First-principles data

Task: estimate the PBE+D3 result for Cu2 Pb1 Sn1 Te4 (I-4) ((100)-plane biaxial strain: +1.6%).
Answer: volume 33 Å³ per atom

Q: What does PBEsol give for Ca1 Si2 Zr1 (Amm2)?
A: The volume is 20 Å³ per atom.

Task: estimate the PET-MAD-S 1.6 (machine-learned potential) result for Ti3SiSe8 (C2/m).
Answer: volume 22 Å³ per atom

Q: What does r2SCAN+SOC give for O5 Ta2 (C2/m)?
A: The volume is 17 Å³ per atom.
When O5 Ta2 (Pmmm) is measured, the volume is 12.73 Å³/atom (diffraction).

Task: estimate the PBE result for sulvanite-type Cu₃TaS₄ (P-43m).
Answer: volume 22 Å³ per atom

Q: What does SCAN give for Al1 N1 (Fm-3m)?
A: The volume is 8 Å³ per atom.
When Al1 N1 (P63mc) is measured, the volume is 10.43 Å³/atom (diffraction).

Task: estimate the PBE result for In2AsP (P-4m2) (+1% uniaxial strain along [001]).
Answer: volume 28 Å³ per atom

Q: What does MACE-MPA-0 (machine-learned potential) give for NaCl-type SnS?
A: The volume is 25 Å³ per atom.
As measured, SnS (Fm-3m) has a volume of 24.39 Å³/atom (diffraction).

Task: estimate the PBE result for Ba1 O6 Pb1 Ti2 (Pmm2) ((100)-plane biaxial strain: +3%).
Answer: volume 15 Å³ per atom

Q: What does PBE give for cubic PbTiO₃ (Pmmm initial structure)?
A: The volume is 12 Å³ per atom.
In experiments on PbTiO3 (P4mm), the volume is 12.68 Å³/atom (298 K, diffraction).

Task: estimate the MACE-MPA-0 (machine-learned potential) result for Al2 O6 Pb1 Zr1 (R32).
Answer: volume 11 Å³ per atom

Q: What does PET-MAD-S 1.6 (machine-learned potential) give for Hf1 O8 Si2 Zr1 (I-4m2)?
A: The volume is 11 Å³ per atom.

Q: What does PBEsol give for Cu1 Mn2 Ni1 Sb2 (R3m)?
A: The volume is 17 Å³ per atom.

Task: estimate the MACE-MPA-0 (machine-learned potential) result for Zn4S2SeTe (P3m1).
Answer: volume 23 Å³ per atom

Q: What does r2SCAN+rVV10 give for Al3PAs2 (I-4m2)?
A: The volume is 22 Å³ per atom.

Task: estimate the BLYP result for Ga1 N2 Sc1 (P3m1) ((11-20)-plane biaxial strain: +1%).
Answer: volume 14 Å³ per atom

Q: What does LDA give for B1 N3 Sc2 (C2/m)?
A: The volume is 10 Å³ per atom.

Task: estimate the PET-OMat-S (machine-learned potential) result for As2 Nb3 P2 Ta1 (Cm) ((010)-plane biaxial strain: +1.5%).
Answer: volume 17 Å³ per atom

Q: What does MACE-MPA-0 (machine-learned potential) give for Ge3 Si2 Sn1 (I-4m2)?
A: The volume is 24 Å³ per atom.

Task: estimate the PET-OMAD-S (machine-learned potential) result for Ge4 Ni1 Pd2 Pt1 (Pm) ((001)-plane biaxial strain: -3%).
Answer: volume 15 Å³ per atom

Q: What does PBE give for Ge3 Si13 (Pm) ((001)-plane biaxial strain: +1.5%)?
A: The volume is 22 Å³ per atom.

Q: What does MACE-MPA-0 (machine-learned potential) give for MgLaLuO4 (I4mm) (at 6 GPa)?
A: The volume is 12 Å³ per atom.

Task: estimate the SevenNet-0 (machine-learned potential) result for Ni2Si (I4/mmm) (remark: doubtful).
Answer: volume 12 Å³ per atom
Experimentally, Ni2Si (P63/mmc) has a volume of 10.22 Å³/atom (diffraction).

Q: What does LDA give for Ag3 B1 Y1 (Pm-3m)?
A: The volume is 17 Å³ per atom.

Q: What does PBE give for CuPt-ordered In₂AsSb?
A: The volume is 33 Å³ per atom.

Task: estimate the r²SCAN result for Ge1 H2 Mo1 O6 (R-3).
Answer: volume 8 Å³ per atom

Task: estimate the PBE result for Cu5 In4 Ni3 (P6₃/mmc).
Answer: volume 15 Å³ per atom

Task: estimate the LDA result for β-HGaO₂ (Pmn2₁).
Answer: volume 8 Å³ per atom
Experimentally, HGaO2 (Pnma) has a volume of 8.22 Å³/atom (293 K, diffraction).

Task: estimate the PBE+D3(BJ) result for AgCu2In (Pm).
Answer: volume 15 Å³ per atom

Task: estimate the PBEsol result for Ge1 Si1 Zr2 (Pmn2₁).
Answer: volume 18 Å³ per atom

Q: What does SevenNet-0 (machine-learned potential) give for InSbOF5 (C2/m)?
A: The volume is 16 Å³ per atom.

Q: What does LDA give for Cd4 Hg1 Mg3 Se8 (Pm)?
A: The volume is 26 Å³ per atom.